When Rh3VO6 (R3) (temperature: 300) is calculated with Boltzmann equation in r2SCAN+U (remark: without scattering by spins), the r2SCAN+U direction-averaged lattice thermal conductivity κ$_L$ at room temperature is 37.0 W/(m K), the lowest directional κ$_L$ at room temperature (r2SCAN+U, phonon BTE) is 36.61 W/(m K) and the ratio of maximum to minimum directional lattice thermal conductivity at room temperature from the Boltzmann transport equation with r2SCAN+U is 1.03.
We ran a learned potential, quasi-harmonic to first order, on a structure that the potential relaxed and DFT didn't on Ga3 Ge1 Mg3 Ni8 Zr1 (Pm$\bar{3}$m, no. 221) and found that its α$_L$ (directional avg., 300 K, ML potential) is 15.7 ×10⁻⁶ K⁻¹, its average linear CTE (300–1000 K, MLIP) is 16.3 ×10⁻⁶ K⁻¹, its thermodynamic Grüneisen parameter at room temperature computed with a machine-learned interatomic potential is 2.14, its thermal pressure coefficient at room temperature from a machine-learning potential is 6.32 MPa/K, its MLIP-predicted coefficient of thermal expansion α$_a$ at room temperature is 15.7 ×10⁻⁶ K⁻¹ and its MLIP-predicted axial thermal expansion coefficient α$_b$ at room temperature is 15.7 ×10⁻⁶ K⁻¹.
When SnBi8Se (R-3m) is calculated with r2SCAN+rVV10, the hyperbolic bandwidth is 0.00 eV, the C* value in CIELAB colour space is 1, the CIELAB L* is 98, the a* is 0.00, the b* (yellowness/blueness) is 1 and the lowest of the three principal plasma energies is 1.55 eV.
We ran r2SCAN+rVV10 on In1 Os1 Ru1 Ta1 (F$\bar{4}$3m, no. 216) and found that its mean atomic volume is 16 Å3/atom.
Experimentally, BP (F-43m) has a shear modulus of 157 GPa (polycrystal, derived from nanoindentation modulus and X-ray bulk modulus) and a Young's modulus of 362 GPa (polycrystal, nanoindentation). When wurtzite BP (P63mc) is calculated with r2SCAN, the modulus of elasticity in shear is 174 GPa and the modulus of elasticity is 389 GPa.
When Al3 Cs1 Ge1 Sb2 (P4$_2$/mmc, no. 131) (temperature: 300) is calculated with r2SCAN, the lattice thermal conductivity along the most conductive direction at room temperature (BTE, r2SCAN) is 1.83 W/(m K), the Tr(κ$_L$)/3 of the isotopically pure material at room temperature (BTE, r2SCAN functional) is 1.66 W/(m K), the Γ$_{4ph}$/Γ$_{total}$ of heat-carrying phonons at room temperature (r2SCAN, BTE) is 19.3 %, the κ-weighted median phonon MFP (r2SCAN, BTE, 300 K) is 8.9 nm, the r2SCAN-BTE κ$_l$ ∥ a at room temperature is 1.55 W/(m K) and the κ$_{lat}$,b (300 K, BTE, r2SCAN) is 1.55 W/(m K).
When Al5 As1 Ca4 O14 (Cm, no. 8) is calculated with r2SCAN, the modulus of elasticity in shear is 52 GPa and the modulus of elasticity is 133 GPa.
We ran phonons alone in PBEsol, at 300 K on Hf1 N2 Sc1 (P4/mmm, no. 123) and found that its 300 K mean free path of conduction electrons is 11.9 nm.
We ran ensemble Monte Carlo (on r2SCAN's valleys corrected by HSE06) on CdGeP$_2$ (cadmium germanium diphosphide) (Pna2$_1$, no. 33) (bands: hse06, direction: fastest, kelvin: 600, field: 100, length: 50) (remark: with couplings borrowed from higher states) and found that its 600 K electron drift velocity under an applied field of 100 kV/cm is 0.28 10⁷ cm/s, its average carrier energy for electrons at 600 K under a 100 kV/cm applied field is 0.198 eV, its transient electron drift velocity averaged over the initial 50 nm at 100 kV/cm and 600 K is 0.29 10⁷ cm/s and its MC-simulated electron mobility μ$_n$ along the applied field at T = 600 K is 87 cm²/Vs.
When Hf1 N4 Sc3 (Cmmm, no. 65) is calculated with the Boltzmann equation for a metal (on r2SCAN's electron-phonon coupling, with PBEsol's spin-orbit correction), the electronic mean free path ℓ at room temperature from r²SCAN, with any spin–orbit coupling correction included is 17.1 nm, the resistivity due to electron-phonon scattering at room temperature is 10.18 uOhm cm, the ρ(300 K) for 8 nm × 8 nm wire (r2SCAN, SOC-corrected where applicable) is 24.9 uOhm cm, the Drude relaxation time at room temperature (r2SCAN, with any spin-orbit correction) is 18.0 fs, the ρ$_{max}$/ρ$_{min}$ over directions (r2SCAN, SOC-corrected where applicable) is 1.03 and the lowest principal value of ρ$_e$-ph at room temperature from r2SCAN with any correction for spin-orbit interaction is 10.08 uOhm cm.
We ran r2SCAN on Mo3 N4 Ti1 (P6$_3$mc, no. 186) and found that its mean atomic volume is 10 Å3/atom.
When Bi1 Co1 O5 Rh2 (Cmcm, no. 63) is calculated with r2SCAN+U, the enthalpy of formation is -0.9 eV per atom.
We ran r2SCAN on ordered Li$_2$MgGa$_{0.5}$Al$_{0.5}$ (Cmm2, no. 35) and found that its enthalpy of formation is -0.2 eV per atom.
We ran r2SCAN on ordered Ta$_{0.5}$Nb$_{0.5}$N(1 0 $\bar{2}$) (Pm, no. 6) and found that its surface energy γ is 3.0 J m⁻².
When Ge3SiO8 (Pmmm) is calculated with r2SCAN, the enthalpy of formation is -2.1 eV per atom.
When Ag1 Al2 Li1 Te4 (I$\bar{4}$, no. 82) is calculated with r2SCAN, the bulk modulus is 38 GPa.
We ran PBEsol on SrCa4Se3 (I4mm) and found that its mass per unit volume is 3.24 g cm⁻³, its energy above the lowest-energy combination of other phases is 67 meV/atom and its total DOS at the Fermi energy is 0.49 per eV per atom.
When B2 Mo1 O6 (C2, no. 5) (gap: HSE06, wavelength: 589, thickness: 500) is calculated with r2SCAN with independent particles and HSE06's gap, at 589 nm, the real part of the refractive index at 589 nm (provided the direct gap exceeds the photon energy) is 1.71 and the optical birefringence at λ = 589 nm (provided ħω is below the direct bandgap) is 0.042.
When C13 P1 Si12 (I$\bar{4}$, no. 82) is calculated with r2SCAN, for the best-conducting or the mean polarisation, the energy of the lowest-lying plasmon mode for the most conducting or the mean polarization is 1.31 eV.
We ran r2SCAN+rVV10 on ordered Cd$_{0.5}$Zn$_{0.5}$CN$_2$ (I2$_1$2$_1$2$_1$, no. 24) (temperature: 300) and found that its lattice thermal conductivity along the most conductive direction at room temperature (BTE, r2SCAN) is 2.98 W/(m K), its Tr(κ$_L$)/3 of the isotopically pure material at room temperature (BTE, r2SCAN functional) is 1.95 W/(m K), its Γ$_{4ph}$/Γ$_{total}$ of heat-carrying phonons at room temperature (r2SCAN, BTE) is 47.1 %, its κ-weighted median phonon MFP (r2SCAN, BTE, 300 K) is 15.3 nm, its r2SCAN-BTE κ$_l$ ∥ a at room temperature is 1.46 W/(m K) and its κ$_{lat}$,b (300 K, BTE, r2SCAN) is 1.40 W/(m K).
We ran r2SCAN on Bi2 Nb10 O7 (I4/mmm, no. 139) and found that its calculated energy band gap is 0.0 eV.
We ran Meep, on r2SCAN on Cu3 La1 O7 Pb2 (Pmmm, no. 47) (gap: HSE06) and found that its mask ΔBF between two pitches is 6.0 nm and its contrast for dense lines and spaces on the mask is 98.9 %.
When Bi2 Ca11 O11 (C2/m, no. 12) is calculated with r2SCAN, the lowest of the three principal plasma energies is 0.00 eV, the intermediate-to-maximum principal plasma frequency ratio is 1, the solar absorptance of a flat surface is 45 %, the visible light transmission (VLT) at 10 nm film thickness is 82 %, the −Re(ε)/Im(ε) at a wavelength of 633 nm is 0.00 and the optical reflectance for 633 nm light is 63 %.
When Ba1 Te3 Zr1 (Pnma, no. 62) (temperature: 600, bands: hse06, carriers: electrons, doping: 19) is calculated with perturbation theory (r2SCAN), the ε$_{inf}$ specified in the AMSET settings is 15.7.